Simulation summary

hafnium dodecaboride (HfB12) (space group Fm-3m) / DFT (PBEsol) / density of states within about 0.4 eV of the Fermi level 0.098 states/eV per atom
Zr3Ti2Si3 (space group Cmcm) / DFT (r2SCAN) / density of states within about 0.4 eV of the Fermi level 0.784 states/eV per atom
FeZn13 (space group C2/m) / DFT (LDA) / density of states within about 0.4 eV of the Fermi level 0.259 states/eV per atom
Ni5In2 (space group Cccm) / TM / density of states within about 0.4 eV of the Fermi level 1.001 states/eV per atom
Mg3HfRh8 (space group P3m1) / DFT (PBEsol) / density of states within about 0.4 eV of the Fermi level 0.725 states/eV per atom
NbCu2CoAl2 (space group Pmma), on the lattice of NbRu2CoAl2 / DFT (PBEsol) / density of states within about 0.4 eV of the Fermi level 0.621 states/eV per atom / spin polarisation near the Fermi level -2.11 % / largest spin moment on one atom 0.358 μB
Cu3ZnAl2 (space group Immm) / DFT (r2SCAN) / density of states within about 0.4 eV of the Fermi level 0.168 states/eV per atom
Ba2Ir2Al7Tl (space group P2/m) / mBEEF (remark: doubtful) / density of states within about 0.4 eV of the Fermi level 0.314 states/eV per atom
BaBi4O6Br2 (space group I4/mmm) / optB86b-vdW / density of states within about 0.4 eV of the Fermi level 0.181 states/eV per atom
Mn2Rh3Ge (space group P63/mmc) / DFT (LDA) (remark: not the ground state) / density of states within about 0.4 eV of the Fermi level 0.787 states/eV per atom / spin polarisation near the Fermi level 8.87 % / largest spin moment on one atom 3.757 μB
HfTaSi4C6 (space group Cm) / DFT (LDA) / density of states within about 0.4 eV of the Fermi level 0.277 states/eV per atom
YTiNi (space group Pnma) / DFT (r2SCAN) / density of states within about 0.4 eV of the Fermi level 0.906 states/eV per atom / shear modulus (Hill average) 22.98 GPa / Young's modulus (Hill average) 63.63 GPa / Poisson's ratio (Hill average) 0.384 / longitudinal speed of sound in a polycrystal 4.638 km/s / transverse speed of sound in a polycrystal 2.011 km/s
MgLaZn2In (space group F222), I-4m2 order / DFT (r2SCAN) / density of states within about 0.4 eV of the Fermi level 0.514 states/eV per atom
Co4FePtNi12 (space group P-1), +2% uniaxial strain along [100], other dimensions held / hybrid DFT (HSE06) / density of states within about 0.4 eV of the Fermi level 0.242 states/eV per atom / spin polarisation near the Fermi level -13.13 % / largest spin moment on one atom 3.368 μB
Au6Mn5 (space group Immm), at 16 GPa / DFT (r2SCAN) / density of states within about 0.4 eV of the Fermi level 0.402 states/eV per atom / spin polarisation near the Fermi level 3.93 % / largest spin moment on one atom 3.938 μB
Ba2MnZn2As2O2 (space group I4/mmm), spins alternating (001) planes / PBEsol+SOC / density of states within about 0.4 eV of the Fermi level 0.293 states/eV per atom / largest spin moment on one atom 4.100 μB / largest orbital moment on one atom, in size 0.004 μB / energy relative to the ferromagnetic start -6.53 meV per Mn atom
C6H8N8Se8 (space group C2/m), at 3 GPa / r2SCAN-L / density of states within about 0.4 eV of the Fermi level 0.141 states/eV per atom
CuAgC8As6 (space group Cm) / r2SCAN+D3(BJ) / density of states within about 0.4 eV of the Fermi level 0.229 states/eV per atom
Sr2HfSbO6 (space group P2_1/c) / SCAN / density of states within about 0.4 eV of the Fermi level 0.194 states/eV per atom
Sc2Hf5ZrN8 (space group I4/mmm), -3% biaxial strain in the (110) plane, other dimensions held / DFT (r2SCAN) / density of states within about 0.4 eV of the Fermi level 0.262 states/eV per atom / energy relative to the unstrained cell 50.77 meV/atom / mean in-plane stress, positive in tension -25.27 GPa
Ta2Ag9Ni (space group P4/mmm) / hybrid DFT (HSE06) / density of states within about 0.4 eV of the Fermi level 0.406 states/eV per atom / spin polarisation near the Fermi level -5.60 % / largest spin moment on one atom 1.686 μB
ordered Sn0.5Ge0.5C2 (space group P-3m1) / HSE12 / density of states within about 0.4 eV of the Fermi level 0.103 states/eV per atom
Fe5CoPt6 (space group Immm) / DFT (PBEsol) / density of states within about 0.4 eV of the Fermi level 0.807 states/eV per atom / spin polarisation near the Fermi level -35.39 % / largest spin moment on one atom 2.968 μB
La3Rh4Ge4 (space group Immm), +3% biaxial strain in the (001) plane / DFT (r2SCAN) / density of states within about 0.4 eV of the Fermi level 0.616 states/eV per atom / energy relative to the unstrained cell 18.64 meV/atom / mean in-plane stress, positive in tension 4.564 GPa
MnGa2Al6 (space group P-6) / hybrid DFT (HSE06) / density of states within about 0.4 eV of the Fermi level 0.204 states/eV per atom
C14 YOs2 (space group P63/mmc), +3.6% biaxial strain in the (0001) plane, other dimensions held / DFT (PBEsol) / density of states within about 0.4 eV of the Fermi level 1.047 states/eV per atom / energy relative to the unstrained cell 66.18 meV/atom / mean in-plane stress, positive in tension 15.24 GPa
Sc6CuTeSe (space group P-6) / DFT (LDA) / density of states within about 0.4 eV of the Fermi level 1.168 states/eV per atom
MoCoPt2 (space group Pmm2), spins up-down-up-down / WC / density of states within about 0.4 eV of the Fermi level 1.066 states/eV per atom / largest spin moment on one atom 1.648 μB / energy relative to the parallel start 29.20 meV per Co atom
dicobalt boride (Co2B) (space group I4/mcm), spins alternating (001) planes / N12 / density of states within about 0.4 eV of the Fermi level 1.488 states/eV per atom / largest spin moment on one atom 0.366 μB / energy relative to the ferromagnetic start 46.42 meV per Co atom; vs measured: Co2B (I4/mcm): ordered moment 0.81 μB (single crystal, for Co, magnetometry)
Fe2AlGe (space group I4/mmm) / DFT (PBEsol) / density of states within about 0.4 eV of the Fermi level 0.871 states/eV per atom / spin polarisation near the Fermi level -12.02 % / largest spin moment on one atom 0.275 μB / energy relative to the P4/mmm order with 67% unlike pairs -12.51 meV/atom
VNiAs (space group Pnma), +3% uniaxial strain along [100] / DFT (PBEsol) / density of states within about 0.4 eV of the Fermi level 0.819 states/eV per atom / energy relative to the unstrained cell 4.815 meV/atom / uniaxial stress, positive in tension 4.313 GPa
C8H24Cl2AuN4O8 (space group P-1) / DFT (PBEsol) / density of states within about 0.4 eV of the Fermi level 0.060 states/eV per atom